Mg2Al2C2S in R-3m by r²SCAN+rVV10 -> formation enthalpy -0.6 eV/atom
CoRhGe in Pnma, No. 62 by r2SCAN meta-GGA -> formation enthalpy -0.2 eV/atom
Mg4B6O13 in I-43m, No. 217 by r2SCAN meta-GGA -> formation enthalpy -2.8 eV/atom
Ti3CrC in P21/m by r2SCAN meta-GGA -> formation enthalpy -0.4 eV/atom
YPtGe in Imm2, No. 44 by r2SCAN meta-GGA -> formation enthalpy -1.2 eV/atom
Li2Nb3O3 in Cm, No. 8 by r2SCAN meta-GGA -> formation enthalpy -1.9 eV/atom
CuTaF8 in P2_1/c, No. 14 by r²SCAN+rVV10 -> formation enthalpy -2.8 eV/atom
FeIn2Se3S in P1, No. 1 by r²SCAN+rVV10 -> formation enthalpy -0.6 eV/atom
NiSb2O4 in P2_1/c, No. 14 by r²SCAN+U+rVV10 -> formation enthalpy -1.3 eV/atom
CoGaSe3 in Cmc21 by r²SCAN+rVV10 -> formation enthalpy -0.5 eV/atom
NiAuB in P4/nmm, No. 129 by r2SCAN meta-GGA -> formation enthalpy 0.1 eV/atom
HBO2 in Pca2_1, No. 29 by r²SCAN+rVV10 -> formation enthalpy -2.0 eV/atom [observed: HBO2 (orthorhombic, form III, Pnma): formation enthalpy -791 kJ/mol (298.15 K, solution calorimetry in water)]
Na2ZnSnO4 in I-42m, No. 121 by r2SCAN meta-GGA -> formation enthalpy -1.7 eV/atom
Al2O2(CO3) in P2_1, No. 4 by r²SCAN+rVV10 -> formation enthalpy -2.5 eV/atom
ZnGa2SiO6 in P42/nmc by r2SCAN meta-GGA -> formation enthalpy -2.2 eV/atom
Ba2Bi2OSe4 in P2_1/m, No. 11 by r2SCAN meta-GGA -> formation enthalpy -1.5 eV/atom